DFT results

formula, symmetry, theory, result, measured
Cu1 Mn1 P1, Pnma, HSE06, theoretical direct band gap 0.63 eV, -
zeta-divanadium pentoxide, -, r²SCAN, average volume per atom 12.5 Å³ per atom, V2O5 (Pmmn): volume = 12.91 Å³/atom (diffraction)
PrCuO3, Pnma, r2SCAN+U, compression modulus 111 GPa, -
Cu2 O6 Se1 Si1, P-1, r2SCAN+rVV10, formation energy per atom -1.45 eV/atom, -